DFT results

compound & symmetry & case & theory & remark & volume per atom [Å³ per atom] & measured \\
\hline
O3Sb2 & No. 12 & - & r2SCAN+D3(BJ) & - & 15 & O3Sb2 (Fd-3m): volume 17.17 Å³/atom (diffraction) \\
LaLuO3 & No. 167 & - & SevenNet-l3i5+D3(BJ) (machine-learned potential) & - & 15 & - \\
CCe2N2O2 & No. 164 & - & SevenNet-0 (machine-learned potential) & - & 16 & - \\
Bi2Li2Th & No. 164 & at a pressure of 2 GPa & PBEsol & - & 26 & - \\
Ni2In & Cmcm & -1.5% uniaxial strain along [100] & PET-MAD-S 1.6 (machine-learned potential) & - & 14 & unstrained Ni2In (P63/mmc): volume 13.56 Å³/atom (diffraction) \\
Mg5Se3Te3Zn & No. 156 & (11-20) biaxial strain, ε = +1.5% & BLYP & - & 32 & - \\
Bi2MgO4 & No. 12 & at a pressure of 3 GPa & SevenNet-l3i5 (machine-learned potential) & - & 14 & - \\
NbCo4Ge3 & I4/mmm & - & r2SCAN & doubtful: it relaxed to a cell whose proportions differ from the given one's by over 8% & 13 & - \\